Hf3N4 in No. 62 was studied in PBEsol, where its D_calc equals 12.03 g/cm³ and its energy relative to competing phases equals 14 meV atom⁻¹. Experimentally, Hf3N4 (cubic (c-Hf3N4), I-43d) has a density of 13.06 g/cm³.
Within r2SCAN, LiHf2N3 in C2/m is found to have a formation energy from the elements of -1.76 eV atom⁻¹.
The (112) face of Ca5Al2 in No. 72 was studied in r2SCAN, where its work function equals 3.02 eV.
Within r2SCAN, Al4Sn3Ta3S20 in No. 1 is found to have a formation energy from the elements of -0.85 eV atom⁻¹.
Within HSE06, Pd6AsS in No. 26 is found to have an average volume per atom of 15.7 Å^3/atom.
Within r2SCAN+rVV10, MgAl2S4 in No. 164 is found to have an average volume per atom of 20.5 Å^3/atom. Experiment gives MgAl2S4 (Pnma) a volume of 19.10 Å³/atom (diffraction).
Y4O4TeF2 in No. 166 was studied in r2SCAN, where its B0 equals 124 GPa.
Within r2SCAN, Ti2Au2Zn in No. 139 is found to have a modulus of elasticity in shear of 42 GPa and a Young's modulus (Y) of 116 GPa.
Within r2SCAN+rVV10, NiRhBi4 in No. 14 is found to have a B0 of 92 GPa.
K2NaYF6 in No. 14 was studied in G₀W₀@r2SCAN, where its calculated G₀W₀ gap equals 11.60 eV.
The (10-14) face of V3Te3I in No. 156 was studied in r2SCAN+D4 (remark: may be polar), where its γ_surf equals 0.55 J/m2.
Mg3SnTe2I4 in No. 166 was studied in r2SCAN+rVV10, where its formation energy from the elements equals -0.96 eV atom⁻¹.
Ni25RhPd5AuGe30BAs in No. 6 was studied in r2SCAN, where its D_calc equals 8.55 g/cm³, its energy relative to competing phases equals 47 meV atom⁻¹, its cohesive energy (E_coh) equals 4.49 eV atom⁻¹ and its DOS at the Fermi level equals 0.29 per eV per atom.
Al4SbAs3 in No. 121 was studied in r2SCAN+rVV10, where its formation energy from the elements equals -0.49 eV atom⁻¹.
Ru2TaO6 in P42/mnm was studied in r2SCAN, where its magnetic moment per atom equals 0.00 Bohr magnetons per atom.
Al2W3N6 in No. 8 was studied in r2SCAN, where its average volume per atom equals 9.9 Å^3/atom.
KSr3Ir2Ta2O12 in P42/n was studied in PBEsol, where its formation energy from the elements equals -2.37 eV atom⁻¹.
Within r2SCAN+rVV10, KSrMg2Sn2 in P4/nmm is found to have a D_calc of 3.67 g/cm³, an energy relative to competing phases of 0 meV atom⁻¹, a cohesive energy (E_coh) of 2.71 eV atom⁻¹ and a DOS at the Fermi level of 0.33 per eV per atom.
The (11-1) face of Cs13NaMgGe16 in No. 14 was studied in r2SCAN (remark: may be polar), where its γ_surf equals 0.25 J/m2.
MnIrB2 in Amm2 was studied in r2SCAN, where its modulus of elasticity in shear equals 114 GPa and its Young's modulus (Y) equals 298 GPa.
Within r2SCAN, the (111) surface of Ba2P7Br in P21/m is found to have a γ_surf of 0.29 J/m2.
Within HSE06, Sr2Ag(BO3)2 in No. 12 is found to have a calculated Eg of 2.06 eV.
LiCa7Mg15GaO24 in P3m1 was studied in PBE0, where its average volume per atom equals 10.6 Å^3/atom.
Within r2SCAN, LaBO3 in R-3c is found to have a Wulff-shape surface energy Σγ_hkl A_hkl/ΣA_hkl of 0.72 J/m2, a proportion of the equilibrium particle surface occupied by the dominant facet type of 81 %, an equilibrium morphology flatness of 1.29, a Wulff shape elongation of 1, a sphericity of the Wulff shape of 0.85 and a formation energy of a 5 nm nanoparticle of -3.187 eV atom⁻¹.